DFT results

According to DFT-HSE06, S substituting for O (4-fold site) in Ba2UCuO6 (I4/m) (1 in 18) (remark: doubtful) has a calculated widest gap near the Fermi level of 2.144 eV, a calculated gap between filled and empty levels of 2.144 eV, a net spin moment of the cell of 1 μB and a largest spin moment on one atom of 0.730 μB.
At the DFT-r2SCAN level, a neutral mercury-on-tellurium antisite defect (site 4 of 6) in Cd3HgZn2Te6 (P3m1) (36-atom supercell) shows a calculated widest gap near the Fermi level of 0.498 eV and a calculated gap between filled and empty levels of 0.000 eV.
At the optB88-vdW level, stephanite (Ag5SbS4) shows a calculated widest gap near the Fermi level of 0.641 eV and a calculated gap between filled and empty levels of 0.641 eV. When it is measured, the band gap is 1.62 eV (stephanite, powder, diffuse reflectance spectroscopy).
At the DFT (LDA) level, Te substituting for Se in wurtzite ZnSe (P63mc) (1 in 18) shows a calculated widest gap near the Fermi level of 0.975 eV and a calculated gap between filled and empty levels of 0.975 eV. As measured, undoped ZnSe (wurtzite, P63mc) has a band gap of 2.8 eV (300 K, direct).
At the DFT-HSE06 level, Se substituting for P (site 2 of 2) in RbP2H3O6 (P-1) (1 in 4) shows a calculated widest gap near the Fermi level of 2.900 eV, a calculated gap between filled and empty levels of 2.900 eV, a net spin moment of the cell of 1 μB and a largest spin moment on one atom of 0.233 μB.
At the SCAN+rVV10 level, chlorine-site selenium in LiAgCl2 (I-42d) (substituted fraction x = 1/16) shows a calculated widest gap near the Fermi level of 1.998 eV and a calculated gap between filled and empty levels of 0.446 eV.
According to HLE16, a neutral tellurium-on-sulfur antisite defect (site 1 of 2) in a sheet of In4S2Se3Te (20-atom supercell) has a calculated widest gap near the Fermi level of 0.832 eV and a calculated gap between filled and empty levels of 0.832 eV.
At the DFT-PBEsol level, silver-site cadmium (site 2 of 2) in PtAgO2 (P2/m) (substituted fraction x = 1/6) (remark: doubtful: it relaxed to a cell whose proportions differ from the given one's by over 8%) shows a calculated widest gap near the Fermi level of 0.306 eV and a calculated gap between filled and empty levels of 0.000 eV.
According to HSE06+D3(BJ), magnesium-site scandium in MgVI4 (R-3m) (substituted fraction x = 1/4) has a calculated widest gap near the Fermi level of 2.508 eV, a calculated gap between filled and empty levels of 0.000 eV, a net spin moment of the cell of 13 μB and a largest spin moment on one atom of 2.700 μB.
At the evGW@r2SCAN level, lithium-site boron in alpha-dilithium oxide (substituted fraction x = 1/32) shows a calculated widest gap near the Fermi level of 7.188 eV and a calculated gap between filled and empty levels of 7.188 eV. Experiment gives undoped Li2O (Fm-3m) a band gap of 8.0 eV (single crystal).
At the DD-PBE0 level, oxygen-site sulfur (site 1 of 2) in Li2H4O2BrI (Pmm2) (substituted fraction x = 1/8) shows a calculated widest gap near the Fermi level of 6.024 eV and a calculated gap between filled and empty levels of 6.024 eV.
At the DFT-r2SCAN level, cesium-site barium in Cs2NiP2S6 (P21/c) (substituted fraction x = 1/8) shows a calculated widest gap near the Fermi level of 1.016 eV and a calculated gap between filled and empty levels of 0.000 eV.
At the optPBE-vdW level, Mg3N2 (trimagnesium dinitride) (Ia-3) shows a calculated widest gap near the Fermi level of 1.671 eV and a calculated gap between filled and empty levels of 1.671 eV. In the lab, Mg3N2 (Ia-3) shows a band gap of 2.8 eV.
According to DFT-r2SCAN, a neutral Mg-on-Se antisite (site 2 of 2) in MgZn5Se2Te4 (P3m1) (36-atom cell) (remark: doubtful: the moment doesn't fit the electron count, so bands are partly filled on this k-mesh) has a calculated widest gap near the Fermi level of 0.452 eV and a calculated gap between filled and empty levels of 0.000 eV.
According to DFT-HSE06, tin-site gold in ilmenite-type calcium metastannate (25% Au-doped) has a calculated widest gap near the Fermi level of 1.929 eV, a calculated gap between filled and empty levels of 1.929 eV, a net spin moment of the cell of 1 μB and a largest spin moment on one atom of 0.364 μB. When undoped CaSnO3 (R-3) is measured, the band gap is 4.4 eV (powder, optical absorption).
At the r2SCAN+rVV10 level, Cs2AlF5 (dicesium pentafluoroaluminate) (P4/mmm) shows a calculated widest gap near the Fermi level of 6.470 eV and a calculated gap between filled and empty levels of 6.470 eV.